According to DFT (r2SCAN), Ga2Li3 in R-3m (at the lattice parameters of Li3Al2) has a density of states within about 0.2 eV of the Fermi energy of 0.187 states/eV per atom.
At the MS2 level, Co5CuSn6 in P-3m1 shows a computed band gap E_g of 0.0 eV.
Experiment gives Ti3La4O12 (R-3) a band gap of 3.9 eV (powder, diffuse reflectance). At the DFT-PBE level, Ti3La4O12 in R-3 shows a computed direct band gap of 2.980 eV.
When unstrained GaInO3 (β-Ga2O3 type, C2/m) is measured, the band gap is 3.3 eV (approximate). According to HSE06@PBE, monoclinic GaInO3 (-1% [010] uniaxial strain) has a computed direct band gap of 3.485 eV.
At the DFT-PBE level, NbRuSe4 in P-6m2 shows a density of states within about 0.2 eV of the Fermi energy of 0.802 states/eV per atom.
At the DFT-PBE level, PbTaSe2 in P-6m2 (at 2 GPa) shows a density of states within about 0.2 eV of the Fermi energy of 0.424 states/eV per atom and a ⟨v_F⟩ of 4.941 10⁵ m/s.
According to DFT-PBE, SnTiBa2O6 in Pmm2 ((100) plane strained biaxially by -2.4%) has a hole conductivity effective mass (directional harmonic mean) of 1.082 mₑ, a strain energy of 13.84 meV per atom and a half-trace of the in-plane stress tensor (compression negative) of -6.698 GPa.
At the DFT-PBE level, Zr2PbBaO6 in Pmm2 (+6.75% shear deformation between [001] and [100]) shows a CBM effective mass of 0.66 mₑ.
At the MACE-MPA-0 (machine-learned potential) level, TaCo3 in R-3m (+4.5% uniaxial strain along [0001], other dimensions held) shows a strain energy of 26.53 meV per atom and a uniaxial stress (+ tensile, − compressive) of 14.58 GPa.
According to vdW-DF-cx, NiCoRuSi6 in P3m1 has a density of states within about 0.2 eV of the Fermi energy of 0.369 states/eV per atom.
Experimentally, ZrCaO3 (Pm-3m) at ambient pressure has a volume of 12.99 Å³/atom (diffraction). According to rSCAN, cubic ZrCaO3 in Pm-3m (at 1.5 GPa) has a mean atomic volume of 14 Å³/atom.
According to DFT-PBEsol, Ga2YN3 in P3m1 has a CBM effective mass of 0.15 mₑ.
At the GFN1-xTB (tight binding) level, Al3In5P8 in R3m (ordering with R3m symmetry, 12% of pairs unlike) shows a mean atomic volume of 25 Å³/atom.
According to AM05, Ni3PdGe2Si2 in Pm ((010) plane strained biaxially by +0.75%) has a density of states within about 0.2 eV of the Fermi energy of 0.310 states/eV per atom.
At the DFT-PBE level, HfMgK2O4 in C2/m (-2% [001] uniaxial strain) shows a CBM effective mass of 0.79 mₑ.
According to SCAN, In2Si2O7 in C2/m (at the lattice parameters of Y2Si2O7) has a CBM effective mass of 0.34 mₑ.